compound & symmetry & system & experiment & theory & remark & result \\
\hline
4Hb-TaS$_2$ & P6$_3$/mmc, No. 194 & ε$_{biax}$ = +1% in the (0001) plane & - & HSE06+D3(BJ) & - & DOS near E$_F$ (about ±0.4 eV) 0.417 states/eV per atom; strain energy per atom 3.070 meV atom⁻¹; mean in-plane stress σ$_∥$ (positive = tensile) 2.715 GPa \\
rhombohedral Bi$_6$WO$_{12}$ & R$\bar{3}$, No. 148 & - & - & GGA-PBEsol & - & Debye temperature from elastic constants 250.4 K \\
Ag5Sn & R32 & +1.2% biaxial strain in the (10-10) plane & - & PET-OMAD-S (machine-learned potential) & - & strain energy per atom 1.682 meV atom⁻¹; mean in-plane stress σ$_∥$ (positive = tensile) 1.396 GPa \\
rhombohedral CaSb$_2$SnO$_6$ & R3, No. 146 & - & - & GGA-PBEsol & - & V/N 15.7 Å^3/atom \\
Al2BPAs2 & P3m1 & - & - & revM11 & - & calculated minimum direct band gap 5.503 eV \\
rhombohedral KMg$_2$BO$_3$Br$_2$ & R32, No. 155 & - & - & MS1 & - & calculated energy band gap 5.21 eV \\
tetragonal K$_2$LiIrCl$_6$ & I4/m, No. 87 & - & - & r²SCAN & - & lowest zone-centre optic mode frequency (negative when imaginary) -64.93 cm^-1; ε$_∞$ (isotropic average) 3.260; long-wavelength index of refraction (isotropic average) 1.806 \\
monoclinic NbNi$_4$Ga & C2/m, No. 12 & +2% (010) biaxial strain, out-of-plane dimension fixed & - & GGA-PBEsol & - & DOS near E$_F$ (about ±0.2 eV) 0.717 states/eV per atom; strain energy per atom 12.34 meV atom⁻¹; mean in-plane stress σ$_∥$ (positive = tensile) 7.687 GPa \\
tetragonal CuAl$_2$AsTe$_2$ & I$\bar{4}$m2, No. 119 & - & - & r²SCAN & - & electron effective mass m* 0.25 m0 \\
tetragonal Fe$_2$CoNiPd$_4$P$_4$ & I$\bar{4}$2m, No. 121 & - & - & optB88-vdW & - & formation energy from the elements -0.54 eV atom⁻¹ \\
Nb3In & Pm-3n & at 12 GPa & Nb3In (Pm-3n) at ambient pressure: band gap 0 eV (a metal, no gap) & HSE & - & calculated energy band gap 0.00 eV \\
HfNb4 & C2/m & - & - & optB88-vdW & - & DOS near E$_F$ (about ±0.2 eV) 1.478 states/eV per atom \\
hexagonal NaAgF$_2$ & P6$_3$/mmc, No. 194 & - & - & PBEsol+D3(BJ) & - & strong-absorption onset (α = 10 μm⁻¹) 4.094 eV; optical reflectance for 589 nm light 8.390 %; optical constant n at 589 nm 1.815; extinction coefficient at 589 nm 0.029; optical constant n at 193 nm 1.618; extinction coefficient at 193 nm 0.762 \\
monoclinic AgInSeS & Pm, No. 6 & - & - & DFT-LDA & doubtful: it includes the strain energy of another functional's geometry & formation energy from the elements -0.33 eV atom⁻¹ \\
monoclinic Cu$_2$AuAg$_6$Sn$_3$ & C2/m, No. 12 & - & - & PET-OMAD-S (machine-learned potential) & doubtful: the cell and its end members may not have kept one structure & E$_{mix}$ (ref. AuAg$_2$Sn and CuAg$_2$Sn, both P4/mmm) 5.067 meV atom⁻¹ \\
AgCuAl2 & Pmm2 & on the lattice of AgCuZn2 & - & HSE & - & DOS near E$_F$ (about ±0.2 eV) 0.157 states/eV per atom; average Fermi velocity 7.811 10⁵ m/s \\
tetragonal CoCu$_5$ & P4/mmm, No. 123 & +2.25% strain applied along the [001] axis & - & HSE & - & calculated energy band gap 0.00 eV \\
trigonal PtAu$_2$ & P$\bar{3}$m1, No. 164 & - & - & CHGNet 0.3.0 (machine-learned potential) & without LO-TO splitting & maximum zone-center phonon frequency (no LO-TO splitting) 116 cm^-1 \\
tetragonal VGaRu$_2$ & P4/mmm, No. 123 & - & - & r²SCAN & - & cell length a 4.198 Å; lattice parameter c 3.030 Å; density 10.04 g/cc; mean nearest-neighbour (NN) spacing 2.589 Å \\
tetragonal CrAu$_5$ & P4/mmm, No. 123 & - & - & PBEsol+SOC & not the ground state & net magnetization 0.62 μ_B/atom \\
tetragonal TiSiC$_2$ & P$\bar{4}$m2, No. 115 & - & - & DFT-LDA & - & Debye temperature from elastic constants 597.2 K \\
monoclinic CuAgHgSnSe$_2$Te$_2$ & C2, No. 5 & - & - & LAK & - & DOS near E$_F$ (about ±0.4 eV) 0.133 states/eV per atom \\
monoclinic BiSb$_3$Se$_4$Te$_2$ & Pm, No. 6 & - & - & DFT-LDA & - & V/N 27.7 Å^3/atom \\
HgMgSe2 & P3m1 & - & - & r²SCAN & - & V/N 27.9 Å^3/atom \\
rhombohedral Al$_5$N$_3$P$_2$ & R3m, No. 160 & - & - & HISS & - & V/N 13.8 Å^3/atom \\
Cs3Nb2BiO9 & P-3m1 & - & - & r²SCAN & - & formation energy from the elements -2.03 eV atom⁻¹ \\
triclinic BaCa$_8$AsP$_5$ & P1, No. 1 & - & - & r²SCAN & - & formation energy from the elements -1.32 eV atom⁻¹ \\
rhombohedral SrCd$_3$C$_4$N$_8$ & R$\bar{3}$m, No. 166 & - & - & PET-OMAD-S (machine-learned potential) & - & V/N 13.8 Å^3/atom \\
trigonal In$_2$Se & P$\bar{3}$m1, No. 164 & ε$_{biax}$ = -1% in the (11$\bar{2}$0) plane & - & HSEsol & - & lowest zone-centre optic mode frequency (negative when imaginary) 84.78 cm^-1 \\
tetragonal VIr$_2$Zn & P4/mmm, No. 123 & under an applied pressure of 4 GPa & - & GGA-PBEsol & without LO-TO splitting & maximum zone-center phonon frequency (no LO-TO splitting) 301 cm^-1 \\
trigonal MgHg$_2$Zn$_3$Te$_6$ & P3m1, No. 156 & -3.6% strain along the [0001] axis, no transverse cell relaxation & - & GGA-PBEsol & - & lowest zone-centre optic mode frequency (negative when imaginary) 13.82 cm^-1 \\
monoclinic PbHg$_2$S$_3$ & Cc, No. 9 & - & - & GGA-PBEsol & doubtful: the cell's symmetry or starting geometry may have kept it from a lower structure; without LO-TO splitting & maximum zone-center phonon frequency (no LO-TO splitting) 279 cm^-1 \\